{"compound": "Y3AlSe6", "space_group": "Cmc21", "method": "r²SCAN+rVV10", "average volume per atom [Å³/atom]": 25.8}
{"compound": "Ni3Cu13", "space_group": "C2/m", "method": "r2SCAN meta-GGA", "average volume per atom [Å³/atom]": 11.2}
{"compound": "Cu3Au7", "space_group": "C2/m", "method": "r2SCAN meta-GGA", "average volume per atom [Å³/atom]": 15.8}
{"compound": "Zr3Ni3Sb4", "space_group": "I-43d", "measured": "volume 18.60 Å³/atom (295 K, diffraction)", "method": "DFT (PBEsol)", "average volume per atom [Å³/atom]": 18.3}